First-principles data

According to MACE-MPA-0 (machine-learned potential), C2Hf7N2Zr (space group Pmm2, no. 25) (remark: without LO-TO splitting) has an ω_max(Γ) of 519 cm-1. At the r2SCAN+D3(BJ) level, C28H22O2S4 (space group P21/c, no. 14) (at a pressure of 3 GPa) (remark: without LO-TO splitting) shows an ω_max(Γ) of 3263 cm-1. According to PBEsol, AuCs5O2Te (space group P4/mmm, no. 123) (remark: without LO-TO splitting) has an ω_max(Γ) of 575 cm-1. At the PET-OMat-S (machine-learned potential) level, Ce3Co2Zn2 (space group C2/m, no. 12) (remark: without LO-TO splitting) shows an ω_max(Γ) of 197 cm-1. According to PET-OMat-S (machine-learned potential), Hg5Mg2S5Se2 (space group Cm, no. 8) (remark: without LO-TO splitting) has an ω_max(Γ) of 320 cm-1. According to MACE-MPA-0 (machine-learned potential), BeHgSe2Te2Zn2 (space group P1, no. 1) (remark: without LO-TO splitting) has an ω_max(Γ) of 425 cm-1. At the LDA level, GeSSe (space group P63mc) (remark: without LO-TO splitting) shows an ω_max(Γ) of 353 cm-1. At the PBEsol level, BiMgTa (space group P4/nmm, no. 129) (remark: without LO-TO splitting) shows an ω_max(Γ) of 237 cm-1. At the MACE-MPA-0 (machine-learned potential) level, Cd4MgO5 (space group I4/m, no. 87) (remark: without LO-TO splitting) shows an ω_max(Γ) of 405 cm-1. At the PET-OMat-S (machine-learned potential) level, Br5FeRb2 (space group I4mm, no. 107) (remark: not the ground state; without LO-TO splitting) shows an ω_max(Γ) of 266 cm-1. According to PBEsol, BeMg3Se2Te2 (space group Pmm2, no. 25) (remark: without LO-TO splitting) has an ω_max(Γ) of 454 cm-1. According to PBEsol, C2Ca (space group P-1, no. 2) (remark: without LO-TO splitting) has an ω_max(Γ) of 1863 cm-1. Experiment gives C2Ca (I4/mmm) a highest zone-centre phonon of 1860 cm⁻¹ (powder). At the SevenNet-0 (machine-learned potential) level, AuIrTi4 (space group P4/mmm, no. 123) (remark: without LO-TO splitting) shows an ω_max(Γ) of 257 cm-1. According to optPBE-vdW, CuInIrTa (space group F-43m, no. 216) (remark: without LO-TO splitting) has an ω_max(Γ) of 171 cm-1. According to HSE06, AgCu4Ta (space group F-43m, no. 216) (remark: without LO-TO splitting) has an ω_max(Γ) of 352 cm-1. At the PBEsol level, Hg2SSe3Zn2 (space group Pm, no. 6) (remark: without LO-TO splitting) shows an ω_max(Γ) of 296 cm-1. According to SevenNet-0 (machine-learned potential), CGe3Sn2 (space group Cm, no. 8) (remark: doubtful: it relaxed to a cell whose proportions differ from the given one's by over 8%; without LO-TO splitting) has an ω_max(Γ) of 537 cm-1. According to SevenNet-0 (machine-learned potential), Co2IrMo2Ru3 (space group Pmm2, no. 25) (remark: without LO-TO splitting) has an ω_max(Γ) of 199 cm-1. According to r2SCAN+D3(BJ), C30H32N2O2 (space group P-1) (remark: without LO-TO splitting) has an ω_max(Γ) of 3209 cm-1. At the LDA level, As2SbSn (space group R3m, no. 160) (remark: without LO-TO splitting) shows an ω_max(Γ) of 200 cm-1. At the PBEsol level, Cl3H4PPb (space group R3, no. 146) (remark: without LO-TO splitting) shows an ω_max(Γ) of 2400 cm-1. According to r2SCAN+D3(BJ), CO2 (space group Pnma, no. 62) (at a pressure of 1 GPa) (remark: without LO-TO splitting) has an ω_max(Γ) of 2422 cm-1. In experiments on CO2 (alpha-CO2 (cubic), Pa-3), the highest zone-centre phonon is 2344 cm⁻¹ (film, 65 K, infrared transmission spectroscopy). At the r²SCAN level, Ag2MgS3SeZr (space group Pm, no. 6) (remark: without LO-TO splitting) shows an ω_max(Γ) of 385 cm-1. According to SevenNet-0 (machine-learned potential), B2CoFe2 (space group Immm, no. 71) (remark: without LO-TO splitting) has an ω_max(Γ) of 888 cm-1.